- Mo3 Nb1 Se8 (Pmm2, No. 25), (001)-plane biaxial strain: -1.5%: r²SCAN+D3(BJ) volume 20.2 Å³ per atom
- CuTe2Cl, sheet, +2.4% biaxial strain in its plane: WC electron affinity 4.15 eV
- CrB-type SrSi (Cmcm): PBE formation energy -0.47 eV per atom [experiment: formation enthalpy = -103.4 kJ/mol, or -0.5358 eV/atom (powder, 298 K, Knudsen effusion mass spectrometry and weight loss)]
- Fe1 Ni1 (P$\bar{6}$m2, No. 187), uniaxially strained by -0.8% along [1$\bar{1}$00]: LDA net magnetic moment 1.46 μB per atom [experiment: unstrained Fe0.5Ni0.5 (alloy, Fm-3m): saturation moment per atom = 1.65 μB (magnetisation)]